First-principles data

At the CHGNet 0.3.0 (machine-learned potential) level, AlBNP (Pmm2) (-2% biaxial strain in the (010) plane) (remark: doubtful: it relaxed to a cell whose proportions differ from the given one's by over 8%) shows a softest optical mode frequency at q = 0 (negative if unstable) of 23.88 cm⁻¹.
At the PET-OMat-S (machine-learned potential) level, Cd₃HgZn₂Se₆ (P3m1, trigonal) (remark: without LO-TO splitting) shows an ω_max(Γ) of 211 cm⁻¹.
At the DFT-PBEsol level, VMo₃ (Fm-3m, cubic) shows a formation energy from the elements of -0.10 eV/atom.
According to DFT-r2SCAN, MgHfPtZn (F-43m) (+0.75% biaxial strain in the (001) plane) has an atomic volume of 16.9 Å^3/atom.
At the DFT-r2SCAN level, LuRu₃B (Pm-3m, cubic) (remark: without LO-TO splitting) shows an ω_max(Γ) of 560 cm⁻¹.
At the TASK level, CdO (R3m) shows a calculated energy gap of 0.93 eV. Experiment gives CdO (Fm-3m) a band gap of 0.84 eV (100 K, thermoreflectance).
According to HSEsol, ordered Hf₀.₅Ti₀.₅O₂ (Pmn2₁, orthorhombic) (on the lattice of HfZrO4) has a calculated smallest direct gap of 2.687 eV.
At the DFT-PBEsol level, NaLiMgS₂ (I-4m2, tetragonal) (remark: without LO-TO splitting) shows an ω_max(Γ) of 437 cm⁻¹.
According to MACE-MPA-0+D3(BJ) (machine-learned potential), Ca₃ZnN₂O (P4/mmm, tetragonal) has a c44 of 25.69 GPa, a Poisson's ratio from the Hill-averaged bulk and shear moduli of 0.281, a polycrystalline P-wave velocity of 6.288 km/s, a transverse sound velocity vt of the polycrystalline aggregate of 3.472 km/s and an elastic Debye temperature θD of 466.1 K.
According to HISS+SOC, BeTe (P42/mnm) (+2% uniaxial strain along [110], other dimensions held) has a calculated energy gap of 2.62 eV. Experiment gives unstrained BeTe (zinc blende, F-43m) a band gap of 2.8 eV (300 K, indirect, optical reflection).
According to N12, Rb2KTlBr4 (P2/m) (on the lattice of Rb2KTlI4) has a calculated smallest direct gap of 3.800 eV.
According to DFT (LDA), TaTe₂H (R3m, rhombohedral) (remark: without LO-TO splitting) has an ω_max(Γ) of 1022 cm⁻¹.
According to DFT-HSE06, NiAg5 (Cmmm) (+1.5% biaxial strain in the (001) plane) has an atomic volume of 16.6 Å^3/atom.
According to DFT-r2SCAN, MoSi2-type Au₂Al (+3% biaxial strain in the (110) plane, other dimensions held) has a softest optical mode frequency at q = 0 (negative if unstable) of 55.68 cm⁻¹.
At the DFT-HSE06 level, Sr2CrNbO6 (C2/m) (at 4 GPa) (remark: not the ground state) shows a length of lattice vector a of 9.559 Å, a unit-cell parameter b of 5.517 Å, a unit-cell parameter c of 5.539 Å, a ρ_calc of 5.803 g/cm³, a mean distance to the closest neighbouring atom of 2.080 Å and a smallest first-neighbour distance of oxygen of 1.959 Å.
According to Stillinger-Weber (force field), ordered HgS₀.₇₅Te₀.₂₅ (R3m, rhombohedral) has a Voigt–Reuss–Hill shear modulus of 19.11 GPa, an E_VRH of 51.78 GPa, a c11 of 84.63 GPa, a c12 of 46.56 GPa, a c13 of 45.07 GPa and a c33 of 94.20 GPa.